Computed values

AgSnSb$_2$ (Cmmm, #65) was studied in HSE06, where its formation energy from the elements equals 0.14 eV/atom.
Within r2SCAN, Sc$_2$Pb (P6$_3$/mmc, #194) is found to have a formation energy from the elements of -0.46 eV/atom.
Within PET-OMAD-S (machine-learned potential), BCT-ZnO (+1.6% uniaxial strain along [001]) is found to have an average volume per atom of 12.4 Å³/atom. Experiment gives unstrained ZnO (P63mc) a volume of 11.90 Å³/atom (293 K, diffraction).
Within SCAN, AgAuAl2O4 (P-6m2) is found to have an average volume per atom of 10.9 Å³/atom.
Within MGGAC, CsO$_3$Cl (R3m, #160) is found to have a theoretical band gap of 6.39 eV.
Within PBEsol, In$_3$AlP$_3$Sb (R3m, #160) (+2.25% shear strain between [0001] and [11-20]) is found to have a lowest zone-centre optic mode frequency (negative when imaginary) of 31.06 cm^-1.
Within HSE06, ilmenite-type MgGeO$_3$ (R$\bar{3}$, #148) is found to have an average volume per atom of 9.7 Å³/atom. Measurements on MgGeO3 (R-3) find a volume of 9.67 Å³/atom (diffraction).
Within WC, Pt (I4/mmm, #139) is found to have an electronic density of states near the Fermi level (within about 0.2 eV) of 1.139 states/eV per atom and an average Fermi velocity of 6.464 10⁵ m/s.
VCuAs (P4/nmm, #129) was studied in HSE06, where its electronic density of states near the Fermi level (within about 0.4 eV) equals 0.385 states/eV per atom.
TaS$_2$ (R$\bar{3}$m, #166) was studied in r2SCAN+SOC, where its electronic density of states near the Fermi level (within about 0.2 eV) equals 0.517 states/eV per atom and its average Fermi velocity equals 5.166 10⁵ m/s.
ZrVAl$_2$ (P4/mmm, #123) (on the lattice of TiVAl2) was studied in HSE06, where its electronic density of states near the Fermi level (within about 0.2 eV) equals 0.461 states/eV per atom and its average Fermi velocity equals 4.690 10⁵ m/s.
Ir3PtSn8 (Pm-3m) was studied in SevenNet-l3i5 (machine-learned potential), where its formation energy from the elements equals -0.34 eV/atom.